Simulation summary

We ran LDA on BiReO₄ in Cmcm, #63 and found that its calculated band gap is 0.00 eV.
When GaTi₆Sb in P6̄m2, #187 (under an applied pressure of 5 GPa) is calculated with PET-OMat-S (machine-learned potential), the volume is 16.5 Å³ per atom.
We ran PET-OMat-S (machine-learned potential) on an isolated sheet of AlN and found that its average in-plane Young's modulus of the sheet is 106.7 N/m.
When RuTiBa₂O₆ in P4/mmm, #123 is calculated with LDA, the density of states N(E) averaged over approximately EF ± 0.2 eV is 0.401 states/eV per atom and the maximum spin magnetic moment on a single atom is 0.000 Bohr magnetons.
When LiBS2 in I-42d is calculated with GGA-PBE, the volume is 15.0 Å³ per atom.
When W9Zr in P-6m2 is calculated with PW91, the density of states N(E) averaged over approximately EF ± 0.2 eV is 1.019 states/eV per atom.
When GaIn₄PSb₄ in Cm, #8 is calculated with PET-MAD-S 1.6+D3(BJ) (machine-learned potential) (remark: without LO-TO splitting), the highest optical phonon frequency at Γ is 300 cm-1.
When TaVH in Cm is calculated with GGA-PBEsol, the volume is 11.0 Å³ per atom.
We ran PBEsol+D3(BJ) on Ga₄P₂AsSb in Amm2, #38 (+1.5% axial strain in the [100] direction) (remark: doubtful: the gap is so narrow that the bands may be crossed or inverted) and found that its calculated band gap is 0.07 eV.
We ran EAM (force field) on MoW₂ in P3̄m1, #164 and found that its lowest optical phonon frequency at Γ (imaginary shown as negative) is 142.6 cm-1.
When MoHfCN in R3m, #160 is calculated with GGA-PBE, the density of states N(E) averaged over approximately EF ± 0.2 eV is 0.397 states/eV per atom and the Fermi velocity averaged over the Fermi surface is 5.005 10⁵ m/s.
We ran SevenNet-l3i5 (machine-learned potential) on Co6PtNi in P-6m2 and found that its volume is 11.5 Å³ per atom.
Experiment gives Te (P3121) a volume of 33.94 Å³/atom (diffraction). We ran PBE+D3(BJ) on trigonal Te in P3121 and found that its volume is 31.8 Å³ per atom.
When BiNi₂LaSi in I4mm, #107 (lattice fixed to that of LaNi₂SnSi) is calculated with GGA-PBE, the average distance from each atom to its closest neighbor is 2.518 angstrom and the mean distance between the bismuth site and the 5 closest atoms is 2.641 angstrom.
We ran HSE06@PBE on an isolated sheet of GaTe and found that its conduction band minimum below the vacuum level is 3.64 eV.
We ran GGA-PBE on AlGaTlP₃ in Imm2, #44 and found that its volume is 23.1 Å³ per atom.
When Ga3PAs2 in Imm2 (-1.5% uniaxial strain along [001]) is calculated with PET-OMAD-S (machine-learned potential) (remark: without LO-TO splitting), the highest optical phonon frequency at Γ is 353 cm-1.
We ran LDA on Ag₃LiH₄F₈ in R3̄m, #166 (under an applied pressure of 3 GPa) and found that its volume is 11.0 Å³ per atom.
When ZrZn₄P₂As₂ in P4/mmm, #123 (+2% (001) biaxial strain) is calculated with SevenNet-l3i5 (machine-learned potential), the elastic strain energy is 5.854 meV per atom and the average in-plane normal stress (+ tensile, − compressive) is 2.258 GPa.
When Zr₃Hf₃N₄ in Cm, #8 (-2% axial strain in the [001] direction) is calculated with GGA-PBEsol, the unit-cell parameter a is 15.75 angstrom, the unit-cell parameter b is 3.229 angstrom, the c lattice constant is 5.450 angstrom, the ρ_calc is 10.46 g/cm³, the average distance from each atom to its closest neighbor is 2.234 angstrom and the shortest bond length from Zr to its first coordination sphere is 2.256 angstrom.
When AgCl (Fm-3m) is measured, the longitudinal speed of sound is 3.132 km/s (rock salt, 293 K, Hill average of single-crystal constants, ultrasonic pulse), the transverse speed of sound is 1.194 km/s (rock salt, 293 K, Hill average of single-crystal constants, ultrasonic pulse) and the Debye temperature is 183 K (298 K, calorimetric, fitted to room-temperature data). When B1 AgCl is calculated with PET-OMat-S (machine-learned potential), the longitudinal sound velocity vl (polycrystalline) is 3.102 km s⁻¹, the polycrystalline transverse sound velocity is 1.202 km s⁻¹ and the θD^el is 144.8 K.
We ran LDA on V₃HfO₈ in C2/m, #12 and found that its volume is 10.1 Å³ per atom.
We ran SevenNet-l3i5 (machine-learned potential) on ZnTe (-3% biaxial strain in (110), no Poisson relaxation) and found that its elastic strain energy is 19.03 meV per atom and its average in-plane normal stress (+ tensile, − compressive) is -3.648 GPa.
We ran PET-OMat-S (machine-learned potential) on In₃Al₅P₂As₂Sb₄ in Cm, #8 and found that its formation enthalpy is -0.23 eV per atom.
We ran GGA-PBE on MoWS₃Se in Cm, #8 (remark: doubtful) and found that its conduction-band effective mass is 0.59 m_0.
When an isolated sheet of SnSb₂Te₄ is calculated with r²SCAN, the ionisation energy is 5.03 eV.
Experimentally, BaTiO3 (P4mm) has an electron mass of 6.5 m_e. When tetragonal BaTiO3 in P4mm is calculated with GGA-PBEsol, the conduction-band effective mass is 0.60 m_0.
We ran MACE-MPA-0 (machine-learned potential) on VTiTa₃C₅ in I4mm, #107 and found that its formation enthalpy is -0.68 eV per atom.
We ran r²SCAN on PtAl₃Ni₄ in Im3̄m, #229 and found that its density of states N(E) averaged over approximately EF ± 0.2 eV is 0.486 states/eV per atom, its elastic stiffness coefficient c11 is 197.8 GPa, its elastic stiffness coefficient c12 is 197.5 GPa and its elastic stiffness coefficient c44 is 154.9 GPa.
When CaLiP in P6̄2m, #189 is calculated with HSE06@PBE, the calculated band gap is 2.32 eV.
We ran GW (G0W0 from PBE) on perovskite KZnF3 in Pm-3m (-2.25% uniaxial strain along [001], other dimensions held) and found that its calculated band gap is 7.34 eV.
We ran r²SCAN on Al₂MgCGe in P3m1, #156 (-1.2% axial strain in the [0001] direction) and found that its ⟨ε⊥⟩ is 0.226 %.